DFT results

At the revTPSS level, Cu3K3S7Th2 (Cmcm) shows a calculated minimum direct band gap of 1.36 eV. In experiments on Cu3K3S7Th2 (Cmcm), the optical gap is 2.49 eV (at an unstated temperature, by optical spectroscopy).
According to rev-vdW-DF2, antifluorite rubidium oxide has a lattice parameter a of 6.748 angstrom. In the lab, Rb2O (Fm-3m) shows a = 6.74 Å (fluorite, X-ray diffraction).
According to GGA-PBE, MgFe2O4 (Imma) has a net magnetization of 0.01 Bohr magnetons per atom. When MgFe2O4 (spinel, Fd-3m) is measured, the saturation moment per atom is 0.157 μB (0 K).
At the vdW-DF-cx level, body-centered tetragonal indium shows a longitudinal sound speed cl of 2.73 km s⁻¹, a speed of sound (shear) of 1.08 km s⁻¹ and a T_Debye of 120 K. In the lab, In (I4/mmm) shows a longitudinal speed of sound of 2.56 km/s (polycrystal, 293 K), a transverse speed of sound of 710 m/s (A6 (tetragonal)) and a Debye temperature of 109 K (tetragonal, approximate).
According to BLYP, ReCl3 (R-3m) (remark: it relaxed far from the starting structure) has a lattice parameter a of 10.637 angstrom and a unit-cell parameter c of 40.261 angstrom. Experimentally, it has a = 10.33, c = 20.36 Å (single crystal, high-temperature form, hexagonal axes, X-ray diffraction).
According to DFT-LDA, CsSCN (cesium thiocyanate) (Pnma) has a calculated band gap of 3.97 eV.
According to G₀W₀@r²SCAN, plus r²SCAN's shift by spin-orbit coupling, BiTeCl (bismuth tellurochloride) (P6_3mc) (structure relaxed with r2SCAN+rVV10) has a calculated band gap of 1.18 eV. In experiments on it, the band gap is 0.77 eV (an absorption edge that doping may raise slightly, at 5 K, by infrared transmission, on thin flakes).
At the vdW-DF2 level, DyVO4 (I41/amd) shows a lattice parameter a of 7.273 angstrom and a unit-cell parameter c of 6.441 angstrom. Experiment gives it a = 7.12, c = 6.29 Å (powder XRD).
According to MS2, CsNbB2O6 (Pmn21) has a lattice parameter a of 7.571 angstrom, a length of lattice vector b of 4.009 angstrom and a unit-cell parameter c of 9.763 angstrom. When it is measured, a = 7.527, b = 3.988, c = 9.717 Å (diffraction, on the paper's own axes).
At the rev-vdW-DF2, Reuss's bound, as under hydrostatic pressure level, NZP-type O12P3RbTi2 shows a bulk modulus of 113 GPa. In experiments on O12P3RbTi2 (R-3c), the bulk modulus is 104 GPa (R-3c, single crystal, high-pressure single-crystal XRD).
At the revPBE level, β-selenium tetrachloride (remark: it relaxed far from the starting structure) shows a formation enthalpy of -0.32 eV atom⁻¹. In experiments on it, the formation enthalpy is -188.3 kJ/mol, or -0.3903 eV/atom (298 K).
According to r²SCANh, MoBr3 (molybdenum tribromide) (Pmmn) (remark: in its own antiferromagnetic order) has a net magnetization of 0.00 Bohr magnetons per atom.
According to r²SCAN+rVV10, YBCO-124 (Ba2YCu4O8) has a calculated band gap of 0.00 eV.
At the r2SCAN meta-GGA level, orthorhombic perovskite silver niobate (Pbcm) shows a volume per atom of 12.2 A^3/atom. Experiment gives it a volume of 12.15 Å³/atom (292 K, diffraction).
According to HSEsol, chromium aluminum carbide MAX phase (P6_3/mmc) has a net magnetization of 0.06 Bohr magnetons per atom.
According to r2SCAN meta-GGA, hexagonal vanadium diboride has a net magnetization of 0.00 Bohr magnetons per atom.
At the r2SCAN meta-GGA level, Rb5Li6B11O22 (C2) shows a volume per atom of 12.4 A^3/atom. When it is measured, the volume is 12.34 Å³/atom (153 K, diffraction).
According to vdW-DF-cx, clinopyroxene CaFeO6Si2 has a spin moment of iron of 3.38 μ_B.
At the B3LYP level, pyrite-type ruthenium diselenide shows a lattice parameter a of 6.055 angstrom. In the lab, it shows a = 5.93 Å (C2 (pyrite type), diffraction).
At the vdW-DF2 level, Ga3Ge2Nd3O10S3 (P-62c) shows a lattice parameter a of 10.352 angstrom and a unit-cell parameter c of 7.534 angstrom. In experiments on it, a = 10.016, c = 7.337 Å (hexagonal, single crystal).
According to vdW-DF3-opt2, BaMn2P2 (I4/mmm) has a net magnetization of 0.56 Bohr magnetons per atom.
According to PBE+U, BaMn2As2 (I4/mmm) (remark: in its own antiferromagnetic order) has a net magnetization of 0.00 Bohr magnetons per atom.
At the PET-OMATPES (a learned potential that was trained on r²SCAN), at its own relaxed structure and not DFT's level, Sc5Sn3 (P6_3/mcm) shows a volume per atom of 23.5 A^3/atom. Experimentally, it has a volume of 22.85 Å³/atom (diffraction).
At the GGA-PBEsol level, LaP12Ru4 (Im-3) shows a bulk modulus of 179 GPa. Measurements on it find a bulk modulus of 172 GPa (filled skutterudite).
At the revPBE+D3 level, C14 Mn2Ti shows a spin moment of titanium of 0.00 μ_B and a spin moment of manganese of 0.00 μ_B.
At the optB88-vdW level, K4Si23 (Pm-3n) shows a longitudinal sound speed cl of 7.58 km s⁻¹, a speed of sound (shear) of 4.58 km s⁻¹ and a T_Debye of 551 K. In the lab, it shows a Debye temperature of 577 K (type-I clathrate).
At the r²SCAN0 level, Sr(N3)2 (strontium azide) (Fddd) shows an optical dielectric constant of 2.73.
At the BLYP level, zinc-blende aluminum phosphide shows an elastic tensor component C33 of 122 GPa, an elastic tensor component C44 of 63.0 GPa and an elastic tensor component C66 of 63.0 GPa.
At the AM05 level, hcp scandium shows a volume per atom of 23.8 A^3/atom. In experiments on Sc (P63/mmc), the volume is 24.81 Å³/atom (diffraction).
According to r²SCAN+D3, fluorite-type AuGa2 has an elastic tensor component C33 of 114 GPa, an elastic tensor component C44 of 24.8 GPa and an elastic tensor component C66 of 24.8 GPa.
According to vdW-DF3-opt2, YNiSi3 (Cmmm) has a volume per atom of 16.2 A^3/atom. Experimentally, YNiSi3 (Amm2) has a volume of 16.59 Å³/atom (diffraction).
According to vdW-DF3-opt2, calcite-type iron borate has a spin moment of iron of 3.65 μ_B. In the lab, FeBO3 (R-3c) shows an ordered moment of 4.7 μB (for Fe, at 77 K).